| Crystal | Symmetry | System | Method | Remark | Result | measured |
|---|---|---|---|---|---|---|
| GeSi2 | Imma | at 4.5 GPa | GFN1-xTB (tight binding) | without LO-TO splitting | highest zone-center phonon frequency 482 cm⁻¹ | - |
| cubic CoSe2 | Pa-3 | [111] axis strained uniaxially by +1% | DFT (PBEsol) | - | density of states within about 0.4 eV of the Fermi level 0.723 states/eV per atom; energy relative to the unstrained cell 0.839 meV/atom; uniaxial stress, positive in tension 1.736 GPa | - |
| Ni3Pd3GeSi2 | P-6 | ε_biax = +1% in the (0001) plane | DFT (PBE) | - | volume 13.2 Å³ per atom | - |
| InBN2 | P3m1 | - | r2SCAN meta-GGA | - | hole mass (harmonic mean over directions) 0.428 m_e | - |
| GaAl3B2N6 | P3m1 | - | HSE06@PBE | - | calculated band gap 4.88 eV | - |
| Sn3ZrS8 | P-3m1 | - | rVV10 | - | hole mass (harmonic mean over directions) 0.691 m_e; shear modulus (Hill average) 21.64 GPa; Young's modulus (Hill average) 54.35 GPa; elastic constant C11 119.8 GPa; elastic constant C12 31.88 GPa | - |
| ZnPb3S4 | R-3m | - | DFT (PBE) | - | volume 24.2 Å³ per atom | - |
| SrSbSe2Br | - | isolated sheet | HSE06 hybrid DFT | doubtful: this k-mesh is coarse for a metal | work function 5.09 eV | - |
| CdBr2 | - | isolated sheet, strained -0.75% along both in-plane axes | r2SCAN meta-GGA | - | electron affinity 3.60 eV | - |
| rock-salt CsCl | Fm-3m | - | DFT (PBEsol) | without LO-TO splitting | highest zone-center phonon frequency 98 cm⁻¹ | CsCl (Pm-3m): highest zone-centre phonon 101 cm⁻¹ (film, far-infrared transmission) |
| Al6P2As3Sb | Cm | - | DFT (PBEsol) | - | formation energy -0.41 eV per atom | - |
| P-AuBr | - | ε_biax = +2.4% in the (001) plane | DFT-LDA | - | hole mass (harmonic mean over directions) 0.629 m_e | - |
| Al3As2Sb | P3m1 | [0001] axis strained uniaxially by -1.5% | r2SCAN+D3(BJ) | - | energy relative to the unstrained cell 2.211 meV/atom; uniaxial stress, positive in tension -1.908 GPa | - |
| GeSe | - | isolated sheet, εxx = +2.4%, other strain components zero, x ∥ shortest lattice vector | DFT (PBEsol) | - | electron affinity 3.59 eV | - |
| Sn2Cu3Ag3 | P-6m2 | - | DFT-LDA | doubtful: it includes the strain energy of another functional's geometry | formation energy 0.07 eV per atom | - |
| CdSiSb2 | P4/mmm | - | rev-vdW-DF2 | doubtful | mean Fermi velocity 9.284 10⁵ m/s | - |
| Al3AgNi | P3m1 | ε_biax = +2.4% in the (0001) plane | DFT (PBE) | - | volume 16.5 Å³ per atom | - |
| Mo3Sn3C4Ge2 | P3m1 | - | r2SCAN+rVV10 | - | density 7.029 g/cm³; mean distance to the nearest neighbour 2.188 Å; lattice constant a 3.523 Å; lattice constant c 18.41 Å; mean distance from the Mo site to its first shell of neighbours 2.078 Å | - |
| orthorhombic SnCdO3 | - | - | GLLB-SC | - | mean electron effective mass 0.22 electron masses | - |
| CdMnB4H16 | Cmm2 | in the MgCdB4H16 lattice | DFT (PBEsol) | - | largest spin moment on one atom 4.310 μB | - |
| Al2PAs | R3m | - | mBJ | - | calculated smallest direct gap 2.844 eV | - |
| HfZrTi2O8 | Pmm2 | - | DFT (PBEsol) | - | lattice constant a 3.874 Å; lattice constant b 3.889 Å; lattice constant c 10.10 Å; density 5.386 g/cm³; mean distance to the nearest neighbour 1.978 Å; shortest distance from Zr to its first shell of neighbours 2.020 Å | - |
| GaIn2P3 | Imm2 | - | r2SCAN meta-GGA | - | formation energy -0.41 eV per atom | - |
| SnCdGe2O4 | Cm | - | DFT (PBE) | doubtful: it includes the strain energy of another functional's geometry | formation energy -0.99 eV per atom | - |
| rock-salt ZnTe | Fm-3m | - | DFT (PBEsol) | - | density 7.061 g/cm³; mean distance to the nearest neighbour 2.831 Å; lattice constant a 5.662 Å; mean distance from the Zn site to its 6 nearest neighbours 2.831 Å | ZnTe (sphalerite type, F-43m): density 5.641 g/cm³ (298 K, X-ray diffraction) |
| NiFeSbBr | P3m1 | - | DFT (PBE) | - | density of states within about 0.2 eV of the Fermi level 1.266 states/eV per atom; mean Fermi velocity 1.771 10⁵ m/s; spin polarisation near the Fermi level -64.89 %; largest spin moment on one atom 2.110 μB | - |
| HfSi2N4 | I-42d | - | GFN1-xTB (tight binding) | doubtful: it relaxed to a cell whose proportions differ from the given one's by over 8% | volume 11.6 Å³ per atom | - |
| SnZn2GeO6 | R3 | ε_biax = +1.5% in the (0001) plane | GLLB-SC | - | mean electron effective mass 0.25 electron masses | - |
| Zr3SrBa2O9 | Amm2 | - | SevenNet-l3i5 (machine-learned potential) | without LO-TO splitting | highest zone-center phonon frequency 758 cm⁻¹ | - |
| ScLaO3 | P3m1 | - | revPBE | - | calculated band gap 3.57 eV | ScLaO3 (Pnma): band gap 6.0 eV (onset of optical conductivity) |
| SnGeSi2O8 | Pm | -2% biaxial strain in the (010) plane | GW (G0W0 from PBE) | - | calculated band gap 4.41 eV | - |
| HfNbZr2O8 | I-42m | - | DFT (PBEsol) | - | density 7.398 g/cm³; mean distance to the nearest neighbour 2.033 Å; lattice constant a 5.045 Å; lattice constant c 10.26 Å; mean distance from the Nb site to its 4 nearest neighbours 1.972 Å | - |